With SevenNet-l3i5 (machine-learned potential), we obtain for Ni3Sb (Pm-3m) a shear modulus (Hill average) of 56.49 GPa, a Young's modulus (Hill average) of 152.2 GPa, an elastic constant C11 of 231.7 GPa, an elastic constant C12 of 132.8 GPa, an elastic constant C44 of 61.77 GPa and a Poisson's ratio (Hill average) of 0.347.
Calculations on Hf2YZr (P-6m2) with PET-MAD-S 1.6 (machine-learned potential) yield a shear modulus (Hill average) of 44.23 GPa, a Young's modulus (Hill average) of 109.8 GPa, an elastic constant C11 of 135.6 GPa, an elastic constant C12 of 48.37 GPa, an elastic constant C13 of 31.31 GPa and an elastic constant C33 of 144.0 GPa.
With DFT (PBEsol), we obtain for GaInLi2O4 (P2/m) a shear modulus (Hill average) of 62.88 GPa, a Young's modulus (Hill average) of 159.8 GPa, a Poisson's ratio (Hill average) of 0.271, a longitudinal speed of sound in a polycrystal of 6.027 km/s and a transverse speed of sound in a polycrystal of 3.380 km/s.
With MACE-MPA-0 (machine-learned potential), we obtain for Al3P2Sb (P3m1) a shear modulus (Hill average) of 34.25 GPa, a Young's modulus (Hill average) of 89.67 GPa, an elastic constant C11 of 129.2 GPa, an elastic constant C12 of 53.87 GPa, an elastic constant C13 of 48.50 GPa and an elastic constant C33 of 143.8 GPa.
With DFT (r2SCAN), we obtain for GeSi (C2/m) a shear modulus (Hill average) of 63.14 GPa, a Young's modulus (Hill average) of 151.6 GPa, a Poisson's ratio (Hill average) of 0.201, a Vickers hardness (empirical estimate) of 9.534 GPa and a longitudinal speed of sound in a polycrystal of 6.562 km/s.
Calculations on Au (Fm-3m) with EAM (force field) yield a shear modulus (Hill average) of 30.60 GPa, a Young's modulus (Hill average) of 86.87 GPa, an elastic constant C11 of 202.4 GPa, an elastic constant C12 of 169.4 GPa, an elastic constant C44 of 46.19 GPa and a Poisson's ratio (Hill average) of 0.420. Experimentally, Au (Fm-3m) has a shear modulus of 27 GPa, a Young's modulus of 78.5 GPa (fcc), a C11 of 190 GPa, a C12 of 161 GPa (single crystal, 298 K), a C44 of 42 GPa (fcc) and a Poisson's ratio of 0.42 (fcc, as drawn).
With MEAM (force field), we obtain for Co3Fe3Mn2 (Pmm2) a shear modulus (Hill average) of 66.49 GPa, a Young's modulus (Hill average) of 179.4 GPa, a Poisson's ratio (Hill average) of 0.349, a longitudinal speed of sound in a polycrystal of 5.958 km/s, a transverse speed of sound in a polycrystal of 2.866 km/s and an elastic Debye temperature of 423.2 K.
Calculations on AsGa3P2 (I-4m2) (with the lattice vectors of In3P2As) with GFN1-xTB (tight binding) yield a shear modulus (Hill average) of 26.07 GPa, a Young's modulus (Hill average) of 59.64 GPa, an elastic constant C11 of 64.73 GPa, an elastic constant C12 of 6.67 GPa, an elastic constant C13 of 12.54 GPa and an elastic constant C33 of 58.18 GPa.
With SevenNet-0 (machine-learned potential), we obtain for NiPd (Pm-3m) (P = 1.5 GPa) a shear modulus (Hill average) of 46.55 GPa, a Young's modulus (Hill average) of 129.6 GPa, an elastic constant C11 of 221.4 GPa, an elastic constant C12 of 189.2 GPa, an elastic constant C44 of 91.46 GPa and a Poisson's ratio (Hill average) of 0.392.
Calculations on GePb6Sn (Amm2) with MACE-MPA-0 (machine-learned potential) (remark: doubtful: it relaxed to a cell whose proportions differ from the given one's by over 8%) yield a shear modulus (Hill average) of 6.71 GPa and a Young's modulus (Hill average) of 18.73 GPa.
Calculations on AlGa2In3P6 (Cm) with MACE-MPA-0 (machine-learned potential) yield a shear modulus (Hill average) of 36.16 GPa, a Young's modulus (Hill average) of 93.75 GPa, a Poisson's ratio (Hill average) of 0.296, a Vickers hardness (empirical estimate) of 5.461 GPa, a longitudinal speed of sound in a polycrystal of 5.541 km/s and a transverse speed of sound in a polycrystal of 2.982 km/s.
With GFN1-xTB (tight binding), we obtain for PbSi5Sn2 (Cmm2) a shear modulus (Hill average) of 21.20 GPa and a Young's modulus (Hill average) of 57.71 GPa.
With PBE+D3(BJ), we obtain for 1T-Cl2V (remark: not the ground state) a shear modulus (Hill average) of 15.45 GPa, a Young's modulus (Hill average) of 39.07 GPa, an elastic constant C11 of 82.64 GPa, an elastic constant C12 of 22.66 GPa, an elastic constant C13 of 12.43 GPa and an elastic constant C33 of 27.48 GPa.
With PET-OMat-S (machine-learned potential), we obtain for Al3AsBi2 (P3m1) a shear modulus (Hill average) of 26.09 GPa, a Young's modulus (Hill average) of 65.55 GPa, an elastic constant C11 of 82.13 GPa, an elastic constant C12 of 28.10 GPa, an elastic constant C13 of 22.23 GPa and an elastic constant C33 of 94.33 GPa.
Calculations on In5GaAlN7 (R3m) with MACE-MPA-0 (machine-learned potential) yield a shear modulus (Hill average) of 53.35 GPa, a Young's modulus (Hill average) of 140.1 GPa, an elastic constant C11 of 205.0 GPa, an elastic constant C12 of 83.34 GPa, an elastic constant C13 of 73.74 GPa and an elastic constant C33 of 251.4 GPa.
Calculations on BrCs (P63/mmc) with DFT (r2SCAN) yield a shear modulus (Hill average) of 2.19 GPa, a Young's modulus (Hill average) of 6.06 GPa, an energy relative to the CsCl type structure of 64.15 meV/atom and a Poisson's ratio (Hill average) of 0.387. When BrCs (CsCl structure, Pm-3m) is measured, the Young's modulus is 22.39 GPa (polycrystal, 298 K, Voigt-Reuss-Hill average of single-crystal constants, from single-crystal elastic constants). When BrCs (Pm-3m) is measured, the shear modulus is 8.8 GPa and the Poisson's ratio is 0.263 (298 K, adiabatic, Hill average of single-crystal elastic constants, ultrasonic).
Calculations on B1 OSr with rigid-ion Morse (force field) yield a shear modulus (Hill average) of 41.56 GPa, a Young's modulus (Hill average) of 105.5 GPa, an elastic constant C11 of 171.5 GPa, an elastic constant C12 of 28.42 GPa, an elastic constant C44 of 28.41 GPa and a Poisson's ratio (Hill average) of 0.269. In the lab, it shows a shear modulus of 59 GPa (cubic, 293 K, polycrystal average from single-crystal data), a Young's modulus of 146.9 GPa (240 K, Hill average of single-crystal elastic constants), a C11 of 170 GPa (rocksalt), a C12 of 46 GPa (298 K), a C44 of 56 GPa (single crystal, single-crystal ultrasonics) and a Poisson's ratio of 0.212 (rock salt, single crystal, 300 K, Hill average from single-crystal constants, ultrasonic pulse).
With PET-OMat-S (machine-learned potential), we obtain for Cd5MgSe3Te3 (P3m1) a shear modulus (Hill average) of 13.60 GPa, a Young's modulus (Hill average) of 36.52 GPa, an elastic constant C11 of 58.80 GPa, an elastic constant C12 of 31.90 GPa, an elastic constant C13 of 26.05 GPa and an elastic constant C33 of 63.01 GPa.
Calculations on LaNb2O8Y (C2) with MACE-MPA-0+D3(BJ) (machine-learned potential) yield a shear modulus (Hill average) of 54.75 GPa and a Young's modulus (Hill average) of 144.0 GPa.
Calculations on InBNAs (R3m) with PET-OMat-S (machine-learned potential) yield a shear modulus (Hill average) of 50.10 GPa, a Young's modulus (Hill average) of 130.4 GPa, an elastic constant C11 of 202.7 GPa, an elastic constant C12 of 63.95 GPa, an elastic constant C13 of 50.79 GPa and an elastic constant C33 of 251.6 GPa.
With PBE+D3(BJ), we obtain for MgN2Sn (P3m1) (with the lattice vectors of MgGeN2) a shear modulus (Hill average) of 44.41 GPa, a Young's modulus (Hill average) of 124.9 GPa, an elastic constant C11 of 317.7 GPa, an elastic constant C12 of 202.8 GPa and an elastic constant C13 of 160.9 GPa.
Calculations on Nd2O2Te (P-3m1) with MACE-MPA-0 (machine-learned potential) yield a shear modulus (Hill average) of 42.20 GPa, a Young's modulus (Hill average) of 107.2 GPa, an elastic constant C11 of 126.1 GPa, an elastic constant C12 of 52.90 GPa, an elastic constant C13 of 50.70 GPa and an elastic constant C33 of 141.9 GPa.
Calculations on Ru2RhNi (P3m1) with PET-OMat-S (machine-learned potential) yield a shear modulus (Hill average) of 117.9 GPa, a Young's modulus (Hill average) of 305.6 GPa, an elastic constant C11 of 430.8 GPa, an elastic constant C12 of 155.1 GPa, an elastic constant C13 of 159.3 GPa and an elastic constant C33 of 444.3 GPa.
Calculations on S3Se7Sn5 (P3m1) with SevenNet-0+D3(BJ) (machine-learned potential) yield a shear modulus (Hill average) of 14.35 GPa, a Young's modulus (Hill average) of 38.42 GPa, an elastic constant C11 of 91.22 GPa, an elastic constant C12 of 38.97 GPa, an elastic constant C13 of 23.17 GPa and an elastic constant C33 of 41.26 GPa.